First-principles data

crystal & space group & case & theory & remark & result & measured \\
\hline
ScTiN(010) & Pnma & 9.4 Å film & DFT-HSE06 & doubtful: it includes the strain energy of another functional's geometry & surface energy σ 2.08 J m⁻² & - \\
Ca$_2$PF(010) & Pmmn & 4.2 Å film & TASK & - & computed minimum direct energy gap 1.430 eV & - \\
V$_3$WAl$_2$C$_2$(11$\bar{2}$0) & P3m1 & 5.8 Å film & SOGGA & - & DOS within ~0.2 eV of E$_F$ 0.747 states/eV per atom & - \\
VSnPtSe$_6$ & Cm & freestanding sheet, 1 layer & HSEsol & doubtful: this k-mesh is coarse for a metal & IP 5.80 eV & - \\
Sn$_3$S$_5$Se & P31m & freestanding sheet, 2 layers & rVV10 & doubtful & conduction band minimum below the vacuum level 5.42 eV & - \\
HfTa$_2$MoC$_4$ & C2/m & - & rMS-RPBEl & - & DOS within ~0.2 eV of E$_F$ 0.377 states/eV per atom & - \\
Pd7AgSe2 & I4/mmm & neutral Pd vacancy (11-fold site), 30-atom cell, from the pure elements & DFT-r2SCAN & - & E$_f$ 0.65 eV & - \\
Au12AgZn3 & P4/mmm & neutral Au interstitial, 32-atom cell, from the pure elements & DFT-r2SCAN & - & E$_f$ 2.33 eV & - \\
KLaHf$_2$O$_6$ & C2/m & - & DFT-PBEsol & - & B$_0$ 91 GPa & - \\
Ti$_3$Ir & Fm$\bar{3}$m & neutral boron interstitial defect, 32-atom cell, Ir-rich & PET-OMAD-S (machine-learned potential) & - & E$_f$ 0.48 eV & - \\
Mg$_8$In$_3$(100) & C2/m & 4.8 Å film & TM & doubtful: it includes the strain energy of another functional's geometry & surface energy σ 0.93 J m⁻² & - \\
Mg$_2$RhSn & P6$_3$/mmc & nickel on the rhodium site, 1 in 8 & DFT-HSE06 & - & DOS within ~0.4 eV of E$_F$ 0.274 states/eV per atom & - \\
Cs3FeBr5 & I4/mcm & Te substituting for Br (next to 1 Fe), 1 in 20 & DFT-HSE06 & - & ΔE$_{sub}$ 2.25 eV & - \\
BaPtBiO6 & P312 & neutral Pt interstitial, 27-atom cell & DFT-r2SCAN & - & maximum atomic displacement in the host lattice 0.316 Å & - \\
AlB2-type TiB2 & P6/mmm & (10-11) surface, 6.1 Å film & DFT-r2SCAN & - & DOS within ~0.2 eV of E$_F$ 0.332 states/eV per atom & - \\
Zr2Nb & P4/nmm & (100) surface, 8.3 Å film & optB88-vdW & doubtful: it includes the strain energy of another functional's geometry & surface energy σ 1.88 J m⁻² & - \\
chalcopyrite magnesium silicon diphosphide & - & germanium on the phosphorus site, 1 in 20 & r²SCAN+D3(BJ)-ATM & doubtful: it includes the strain energy of another functional's geometry & ΔE$_{sub}$ 2.07 eV & - \\
Ta10Nb3 & P-1 & (010) surface, 10.8 Å film & SG4 & - & DOS within ~0.2 eV of E$_F$ 1.270 states/eV per atom & - \\
Ca$_3$Al$_2$Si$_2$ & C2/m & germanium on the aluminum site, 1 in 10 & DFT-PBEsol & - & DOS within ~0.4 eV of E$_F$ 0.364 states/eV per atom & - \\
LaPd$_2$O$_4$ & I4$_1$/a & neutral missing palladium atom, 28-atom cell, from the pure elements & DFT-HSE06 & doubtful: it includes the strain energy of another functional's geometry & E$_f$ 5.27 eV & - \\
NpS & Fm-3m & - & rMS-RPBEl & - & DOS within ~0.4 eV of E$_F$ 2.808 states/eV per atom; spin polarization around the Fermi energy 80.75 %; largest local magnetic moment (spin contribution) 3.771 Bohr magnetons & ordered moment = 0.9 μB (for Np) \\
La$_2$Sb(001) & Pnma & 10.5 Å film & DFT-r2SCAN & - & average nearest-neighbor distance 3.268 Å; film thickness t from the outermost nuclear positions 9.237 Å; closest atom–atom distance 3.163 Å & - \\
Mg$_3$YPd$_4$ & P4/mmm & neutral missing palladium atom, 32-atom cell & DFT-r2SCAN & - & average nearest-neighbor outward relaxation at the defect site 0.004 Å; maximum atomic displacement in the host lattice 0.081 Å & - \\
Mg$_2$Zn$_4$Se$_4$STe & Cm & - & DFT (LDA) & doubtful: it includes the strain energy of another functional's geometry & excess enthalpy over a mechanical mixture of Cm Mg$_2$Zn$_4$Se$_5$Te and Cm Mg$_2$Zn$_4$S$_5$Te 4.490 meV atom⁻¹ & - \\